Computed values

MgNiO2 in R-3m
functional: r²SCAN
largest local spin magnetic moment μ_spin: 1.643 μB

germanium(II) telluride in F-43m, no. 216
functional: PBE
E_f: 0.2 eV atom⁻¹
observed: GeTe (R3m): formation enthalpy = -49.5 kJ/mol (powder, 298 K)

ScGaN2 in R-3m, no. 166, lattice parameters set to ScInN2 values
functional: PBE
average nearest-neighbor distance ⟨d_NN⟩: 2.296 Å
Ga-site bond length averaged over the 6 nearest neighbours: 2.286 Å

NaInOS in Pmm2
functional: PBE
mean atomic volume: 21 A^3/atom

h-boron nitride in P63/mmc, no. 194, shear strain of +1.12% between the [1-100] and [11-20] directions
functional: rev-vdW-DF2
minimum optical phonon frequency ω_min at the Γ point (imaginary modes negative): 35.98 1/cm

alpha-quartz SiO2 in P3221
functional: r²SCAN
computed E_gap: 6.6 eV
observed: band gap = 9.0 eV (quartz, approximate)

ZrTi2NbO8 in P-1, no. 2
functional: PBE
mass density: 4.845 g/cm3
average nearest-neighbor distance ⟨d_NN⟩: 2.001 Å
length of lattice vector a: 4.777 Å
b: 5.661 Å
unit-cell parameter c: 5.669 Å
Nb-site bond length averaged over the 6 nearest neighbours: 2.016 Å

double perovskite LiSr2ReO6 in Fm-3m, no. 225
functional: r²SCAN
length of lattice vector a: 7.848 Å
mass density: 6.382 g/cm3
average nearest-neighbor distance ⟨d_NN⟩: 2.069 Å
shortest Li–neighbor distance in the first coordination shell: 2.054 Å
distance from lithium to the furthest atom in its first coordination sphere: 2.054 Å

MnPd in P63/mmc, no. 194
functional: PBEsol
remark: not the ground state
electronic DOS in a window of about ±0.2 eV centered on the Fermi energy: 0.687 states/eV per atom
average band velocity magnitude at E_F: 4.697 10⁵ m/s
spin polarization around the Fermi energy: -46.20 %
largest local spin magnetic moment μ_spin: 3.697 μB
observed: MnPd (P4/mmm): ordered moment = 4.4 μB (for Mn, neutron diffraction)

hexagonal close-packed titanium
functional: PBE
elastic stiffness constant C13: 75.25 GPa
elastic stiffness constant C33: 189.5 GPa
elastic stiffness constant C44: 43.47 GPa
observed: C13 = 69 GPa (hcp), C33 = 180.7 GPa (α, hexagonal close-packed, single crystal, 298 K, adiabatic), C44 = 46.7 GPa (hexagonal, single crystal, 293 K)

cubic tricesium antimonide, -2% axial strain in the [110] direction
functional: PBE
computed E_g^dir: 0.973 eV
observed: unstrained Cs3Sb (alloy, Fd-3m): band gap = 1.6 eV (300 K)

zirconium orthogermanate in Cmmm, no. 65
functional: LDA
length of lattice vector a: 6.492 Å
b: 6.627 Å
unit-cell parameter c: 3.041 Å
mass density: 5.784 g/cm3
average nearest-neighbor distance ⟨d_NN⟩: 1.927 Å

TiGeO4 in Cmmm, no. 65, ε_biax = -0.5% in the (010) plane
functional: PBEsol
remark: doubtful
ε(0): 51

ScCu2AlO4 in P-3m1, no. 164
functional: PBE
mean atomic volume: 12 A^3/atom

HfZrTi2Si4 in Pmmm, no. 47, under 20 GPa
functional: WC
electronic DOS in a window of about ±0.2 eV centered on the Fermi energy: 0.500 states/eV per atom

NbMoN2 in P-3m1, no. 164
functional: r²SCAN
remark: doubtful: it includes the strain energy of another functional's geometry
E_f: -0.8 eV atom⁻¹

Pb3HfNb2O9 in Cmmm, -2.4% biaxial strain in the (001) plane
functional: PBE
electronic DOS in a window of about ±0.4 eV centered on the Fermi energy: 0.301 states/eV per atom
mean biaxial stress (tension positive): -9.307 GPa

3R-molybdenum(IV) telluride in R3m, no. 160
functional: rev-vdW-DF2
mass density: 7.627 g/cm3
average nearest-neighbor distance ⟨d_NN⟩: 2.731 Å
length of lattice vector a: 3.540 Å
unit-cell parameter c: 21.13 Å
Te-site bond length averaged over the 3 nearest neighbours: 2.732 Å
observed: MoTe2 (hexagonal, P63/mmc): density = 7.78 g/cm³ (powder, theoretical density from lattice constants)

InBAsSb in R3m, no. 160
functional: r²SCAN
remark: doubtful: the gap is so narrow that the bands may be inverted
m_e*: 0.06 mₑ

NiSeO3F in P21/c
functional: r²SCAN
net magnetic moment μ: 0.2 Bohr magnetons per atom

SiGe in Pmm2, no. 25, ε_biax = +1.5% in the (001) plane
functional: LDA
remark: doubtful: the gap is so narrow that the bands may be inverted
m_e*: 0.25 mₑ

hafnium(IV) oxide in Pca21, no. 29, ε_biax = -2% in the (001) plane
functional: PBE
remark: doubtful
energy relative to the unstrained structure: 13.70 meV atom⁻¹

Ge5Si11 in Pm
functional: HSEsol
computed E_g^dir: 0.871 eV

Mg3ZrHf2O9 in P4/mmm, no. 123
functional: PBEsol
remark: without LO-TO splitting
highest-frequency Γ mode without LO–TO splitting: 858 1/cm

antifluorite Mg2Sn in Fm-3m
functional: PBEsol
speed of sound (longitudinal, polycrystalline): 4.748 km/s
transverse acoustic velocity v_T in polycrystalline form: 2.779 km/s
elastic Debye temperature θ_D: 311.9 K
observed: Debye temperature = 240 K

LaOI in P4/nmm
functional: HSE06@PBE
computed E_g^dir: 5.053 eV
observed: band gap = 4.82 eV (powder, diffuse reflectance)

GaB3N2P2 in P3m1, no. 156
functional: PET-OMAD-S (machine-learned potential)
E_f: -0.4 eV atom⁻¹

HfSeS in P-3m1, no. 164, ε_biax = -4.5% in the (0001) plane
functional: PBE+D3(BJ)
mean atomic volume: 21 A^3/atom

B2 IrAl in Pm-3m, no. 221
functional: rev-vdW-DF2
mean atomic volume: 14 A^3/atom

RuNiAl2 in P4/mmm, +3% shear strain between [100] and [001]
functional: PBEsol
average nearest-neighbor distance ⟨d_NN⟩: 2.506 Å
shortest Ru–neighbor distance in the first coordination shell: 2.520 Å
distance from ruthenium to the furthest atom in its first coordination sphere: 2.972 Å

Pr2CuS4 in I4/mmm, no. 139, under 1 GPa
functional: PBEsol
electronic DOS in a window of about ±0.2 eV centered on the Fermi energy: 2.357 states/eV per atom
spin polarization around the Fermi energy: 95.40 %
largest local spin magnetic moment μ_spin: 1.887 μB

H2FeO2, sheet, +1% biaxial strain in its plane
functional: MACE-MPA-0 (machine-learned potential)
energy relative to the unstrained structure: 0.894 meV atom⁻¹
average in-plane stress (tensile positive): 0.737 N/m